Computed values

Formula  Symmetry  System  Theory  Remark  Result  expt.
TaW5Nb2  I4/mmm  on the lattice of TaW5Mo2  DFT-LDA  -  D(E) averaged from about 0.2 eV below to about 0.2 eV above E_F 0.436 states/eV per atom  -
InAl2As2Sb  P3m1  -  DFT (PBEsol)  -  polycrystalline shear wave velocity 2.585 km/s; Θ_D (elastic) 287.3 K  -
rhombohedral NaGdSe2  R-3m  -1.6% biaxial strain in the (0001) plane  DFT (PBEsol)  -  cell parameter a 4.066 Å; c lattice constant 20.89 Å; mass per unit volume 5.634 g/cm^3; average nearest-neighbor distance 2.889 Å; shortest Na nearest-neighbour distance 2.993 Å; longest Na bond length in the first coordination shell 2.993 Å  unstrained NaGdSe2 (α-NaFeO2 type, R-3m): a = 4.166, c = 20.82 Å (hexagonal axes)
tetragonal AgZnAsO4  I-4  -  mBJ  -  electron band mass 0.48 m_e  -
trigonal HfSSe  P3m1  -  mTASK  -  computed minimum direct band gap 1.945 eV  -
rhombohedral Ga7P2As2Sb3  R3m  -  DFT (PBEsol)  -  average volume per atom 24.4 A^3/atom  -
orthorhombic PbLaNaSeTe2  Cmcm  -  PET-OMAD-S (machine-learned potential)  -  ΔE_f -0.91 eV atom⁻¹  -
tetragonal MgAg2TiS4  I-42m  -  DFT (PBEsol)  -  min. optical phonon freq. at Γ (imag. as negative) 39.19 cm⁻¹; ε_∞ (isotropic average) 7.846; zero-frequency electronic refractive index (directional average) 2.801  -
In3GaAl2N6  P3m1  -2.4% biaxial strain in the (0001) plane  DFT (PBEsol)  -  strain energy 15.21 meV per atom; direction-averaged in-plane stress σ_ip (positive for tension) -8.046 GPa  -
trigonal TiTaSi3C5  P3m1  -  HSE06 hybrid DFT  -  ΔE_f -0.07 eV atom⁻¹  -
cubic manganese disulfide  Pa-3  -  DFT (PBEsol)  without LO-TO splitting  highest Γ-point phonon frequency 368 cm⁻¹  MnS2 (pyrite, Pa-3): highest zone-centre phonon 480 cm⁻¹ (powder, Raman scattering in diamond anvil cell)
rhombohedral ordered Sn0.4Ge0.6S0.4Se0.6  R3m  at 0.5 GPa  r2SCAN meta-GGA  -  min. optical phonon freq. at Γ (imag. as negative) 35.42 cm⁻¹  -